DFT results

Calculations on orthorhombic dinickel silicide with GGA-PBEsol yield a unit-cell parameter a of 4.9138 Å, a b of 3.6998 Å and a length of lattice vector c of 7.0074 Å. When it is measured, a = 4.99, b = 3.72, c = 7.06 Å (diffraction, on the paper's own axes). With r²SCAN, we obtain for zb-GaN:Er with Er on 8.33% of cation sites (relaxed lattice parameters and positions (zero stress), one Ga44Er4N48 SQS, no configurational averaging) (remark: not checked against measurements) an a lattice parameter of 4.557 Å.